compound & symmetry & system & observed & theory & remark & result \\
\hline
intermetallic Ba2Sr3Pd & Immm & -0.8% biaxial strain in the (001) plane & - & r²SCAN & - & lowest zone-center optical phonon frequency (negative if imaginary) 29.93 cm^-1 \\
Sr4Sb2O & I4mm & - & - & PBEsol & without LO-TO splitting & highest optical phonon frequency at Γ 293 cm^-1 \\
PtNO2F6 & Cmmm & at 3 GPa & - & r2SCAN+D3(BJ) & - & lowest zone-center optical phonon frequency (negative if imaginary) -203.7 cm^-1 \\
La2CoNiSe6 (lanthanum cobalt nickel selenide) & R-3 & - & - & HISS+SOC & - & near-Fermi-level density of states (DOS, window half-width ≈ 0.4 eV) 0.198 states/eV per atom \\
SrC2-I & - & - & volume = 19.09 Å³/atom (diffraction) & LAK & - & average volume per atom 19.4 Å³ per atom \\
intermetallic YScAg4 & C2/m & +1.5% biaxial strain in the (010) plane & - & r²SCAN & without LO-TO splitting & highest optical phonon frequency at Γ 214 cm^-1 \\
AlB2-type BaGa2 & P6/mmm & - & - & r2SCAN+SOC & - & E_f -0.58 eV per atom \\
intermetallic LiTiCu4 & F-43m & - & - & PET-OMAD-S (machine-learned potential) & - & longitudinal acoustic velocity (polycrystalline average) 5.403 km s⁻¹; transverse acoustic velocity vT in polycrystalline form 2.908 km s⁻¹; elastic Debye temperature θD 412.9 K \\
kesterite Cu2CdGeS4 & - & - & Cu2CdGeS4 (Pmn21): volume = 19.85 Å³/atom (diffraction) & PET-OMat-S (machine-learned potential) & - & average volume per atom 20.4 Å³ per atom \\
CaMg2Ag2 & I4/mmm & - & - & PET-MAD-S 1.6 (machine-learned potential) & - & elastic stiffness c44 20.02 GPa; ν (Hill average) 0.360 \\
CsRbAu2O4 (cesium rubidium gold oxide) & Amm2 & at 1 GPa & - & WC & - & computed direct band gap 1.973 eV \\
Ga4NP2Sb & P3m1 & - & - & HISS & - & compression modulus 92 GPa \\